## inverse perovskite Sc3AlC
PBE results
volume: 18.3 Å³/atom

## Sb4Se3Te3, sheet, +4.5% biaxial strain in its plane
HSE06@PBE results
theoretical direct band gap: 1.305 eV

## ordered AlAs0.5P0.5 (P-4m2, tetragonal), +3% uniaxial strain along [001]
GFN1-xTB (tight binding) results
volume: 21.6 Å³/atom

## cinnabar-type HgTe, at 1 GPa
MACE-MPA-0 (machine-learned potential) results
remark: without LO-TO splitting
top zone-centre optical mode: 164 1/cm
experimental value: HgTe (zinc blende, F-43m): highest zone-centre phonon = 116 cm⁻¹ (film, 1.5 K, resonant Raman scattering)

## CePbCuO4 (I4mm, tetragonal)
LAK results
electronic density of states near the Fermi level (within about 0.2 eV): 0.114 states/eV per atom

## wurtzite InSb
LDA results
lowest Γ-point phonon frequency excluding acoustic modes (imaginary reported as negative): 29.44 1/cm

## CrMn5GaGe (Amm2)
PBEsol results
remark: doubtful
enthalpy of formation: -0.06 eV/atom

## Ni2Hg3P10 (R3m)
PBE results
volume: 19.1 Å³/atom

## FePtNi2 (P2/m)
EAM (force field) results
bulk modulus B: 180 GPa

## RuFe (Cm), -1% biaxial strain in the (001) plane
PBE+rVV10L results
remark: doubtful
electronic density of states near the Fermi level (within about 0.2 eV): 1.426 states/eV per atom

## Sr2FeOsO6 (Fm-3m, cubic), -1.5% biaxial strain in the (111) plane
PBE results
theoretical VBM–CBM gap: 0.00 eV

## ordered PbS0.2Te0.8 (I4/mmm, tetragonal), +1.5% biaxial strain in the (001) plane
PBE results
remark: doubtful
hole effective mass m_h* harmonically averaged over directions: 0.151 m_e

## ordered GaSb0.75P0.25 (P-43m, cubic)
LDA results
remark: doubtful
electronic density of states near the Fermi level (within about 0.2 eV): 0.031 states/eV per atom

## ordered Ge0.5Si0.5O2 (P-6m2, hexagonal)
PBEsol results
theoretical direct band gap: 3.852 eV

## Nb2Ge3C5 (R3m, rhombohedral)
AM05 results
electronic density of states near the Fermi level (within about 0.2 eV): 0.358 states/eV per atom

## GaNbC2 (P63mc, hexagonal)
RPBE results
remark: doubtful: it includes the strain energy of another functional's geometry
enthalpy of formation: 0.29 eV/atom

## SnSiO4 (Cmmm), +1.5% biaxial strain in the (001) plane, other dimensions held
TPSS results
theoretical direct band gap: 1.626 eV

## Ga4TeSe2S (P3m1)
PBE+D3(BJ) results
volume: 25.1 Å³/atom

## Ga3NPAs (P3m1, trigonal)
PBEsol results
enthalpy of formation: -0.19 eV/atom

## BeZnSnGeP4 (I-4, tetragonal), +1.5% shear strain between [001] and [110]
LDA results
hole effective mass m_h* harmonically averaged over directions: 0.222 m_e

## CsPbI3 (Pnma, orthorhombic)
LDA results
theoretical direct band gap: 2.307 eV

## RuCo (R-3m, rhombohedral)
PBEsol results
remark: not the ground state
magnetic moment per atom: 0.49 μ_B/atom

## KScHf2O6 (P4/mmm, tetragonal)
MACE-MPA-0+D3(BJ) (machine-learned potential) results
volume: 13.3 Å³/atom

## CoPdMn (P-3m1, trigonal)
PBEsol results
remark: not the ground state; doubtful
enthalpy of formation: 0.15 eV/atom